[optB86b-vdW] intermetallic Na₅Al₂ (R3̄m): formation energy = 0.10 eV per atom
[r2SCAN] PdNi2Ga (P4/mmm): formation energy = -0.30 eV per atom
[r²SCAN+rVV10] CdS₄Te₂Zn₅ (Cm): calculated band gap = 1.28 eV
[r2SCAN] Al₄N₃P (P4̄3m), P = 12 GPa: lowest optical phonon at the zone centre (negative if imaginary) = 253.9 cm⁻¹, mean lattice thermal conductivity at 300 K = 101.3 W/(m K), mean lattice thermal conductivity at 300 K with a single isotope of each element = 101.3 W/(m K)
[r²SCAN+D3(BJ)] AlN (Fm-3m): volume = 8.2 Å³ per atom; vs experiment: AlN (P63mc): volume = 10.43 Å³/atom (diffraction)
[PBEsol] Ba₂BiTaO₆ (barium bismuth tantalum oxide) (R3̄), -2% biaxial strain parallel to (101̄0): static dielectric constant = 63.2
[HSE06] YNbN2 (P63/mmc), +1.5% biaxial strain in the (0001) plane: calculated band gap = 0.50 eV
[DD-PBE0] SrCaSn2O6 (Amm2): calculated band gap = 5.04 eV
[HSE06] CuIn2SbSe2 (I-4m2): calculated band gap = 0.25 eV
[LDA] Mo3Ni (Pm-3n): volume = 13.9 Å³ per atom
[RS-DDH] CsLiCdS2 (P3m1): calculated band gap = 3.04 eV
[PBEsol] half-Heusler IrSbZr: formation energy = -0.96 eV per atom